[PBEsol] NaCl-type strontium oxide, -0.8% [111] uniaxial strain (remark: without LO-TO splitting): highest optical phonon frequency at Γ = 209 1/cm [experiment: unstrained SrO (Fm-3m): highest zone-centre phonon 227 cm⁻¹ (infrared dielectric response)]
[PET-OMat-S (machine-learned potential)] rhombohedral NaAlS2 in R3m (remark: without LO-TO splitting): highest optical phonon frequency at Γ = 437 1/cm
[BEEF-vdW] tetragonal HfCo2B2 in I4/mmm (remark: without LO-TO splitting): highest optical phonon frequency at Γ = 563 1/cm
[r2SCAN] trigonal CdZn3S3Te in P3m1, P = 0.5 GPa (remark: without LO-TO splitting): highest optical phonon frequency at Γ = 336 1/cm
[PET-MAD-S 1.6 (machine-learned potential)] HfTi5C3N3 in P4mm (remark: without LO-TO splitting): highest optical phonon frequency at Γ = 640 1/cm
[vdW-DF] chalcopyrite magnesium germanium phosphide (remark: without LO-TO splitting): highest optical phonon frequency at Γ = 370 1/cm
[r2SCAN] Y2Au2In in Cmmm (remark: without LO-TO splitting): highest optical phonon frequency at Γ = 153 1/cm
[MACE-MPA-0 (machine-learned potential)] tetragonal BeAg2SiO4 in I-4 (remark: without LO-TO splitting): highest optical phonon frequency at Γ = 848 1/cm
[r2SCAN] monoclinic Li3H3As2 in Pm (remark: without LO-TO splitting): highest optical phonon frequency at Γ = 2144 1/cm
[r²SCAN+D3(BJ)] BiSbSeTe2 in P2/m, +1.5% uniaxial strain along [010] (remark: without LO-TO splitting): highest optical phonon frequency at Γ = 170 1/cm
[WC] tetragonal Ta3In in P4/mmm (remark: without LO-TO splitting): highest optical phonon frequency at Γ = 182 1/cm
[PBEsol] orthorhombic LiInSSe in I212121, +1.5% [100] uniaxial strain (remark: without LO-TO splitting): highest optical phonon frequency at Γ = 359 1/cm
[r2SCAN] tetragonal InBSb2 in P-4m2 (remark: without LO-TO splitting): highest optical phonon frequency at Γ = 502 1/cm
[MACE-MPA-0 (machine-learned potential)] hexagonal TiVP in P-62m (remark: without LO-TO splitting): highest optical phonon frequency at Γ = 468 1/cm
[PET-MAD-S 1.6 (machine-learned potential)] SrMgPd2Zn in I-4m2 (remark: without LO-TO splitting): highest optical phonon frequency at Γ = 266 1/cm
[HSE06] cubic SrAg5 in F-43m (remark: without LO-TO splitting): highest optical phonon frequency at Γ = 200 1/cm
[r2SCAN] trigonal Ba3SrTa2O9 in P-3m1, +2% biaxial strain parallel to (0001) (remark: without LO-TO splitting): highest optical phonon frequency at Γ = 825 1/cm
[PBEsol] Pd2NiIn4 in R-3m, on the lattice of Pd2NiSn4 (remark: without LO-TO splitting): highest optical phonon frequency at Γ = 220 1/cm
[LDA] tetragonal ZnNbPt2 in P4/mmm (remark: without LO-TO splitting): highest optical phonon frequency at Γ = 238 1/cm
[HSE06] rhombohedral Cd2Zn3S2Te3 in R3m, +2.4% biaxial strain parallel to (0001) (remark: without LO-TO splitting): highest optical phonon frequency at Γ = 309 1/cm
[r2SCAN] Sr2AlAsO6 in Fm-3m, +2% uniaxial strain along [111], other dimensions held (remark: without LO-TO splitting): highest optical phonon frequency at Γ = 776 1/cm
[PBEsol] orthorhombic CsH2I in Pmmn (remark: without LO-TO splitting): highest optical phonon frequency at Γ = 4062 1/cm
[MACE-MPA-0 (machine-learned potential)] tetragonal Ti4CoCu3 in P4mm (remark: without LO-TO splitting): highest optical phonon frequency at Γ = 286 1/cm
[r2SCAN] tetragonal Fe2SiGe in P4/mmm (remark: without LO-TO splitting): highest optical phonon frequency at Γ = 352 1/cm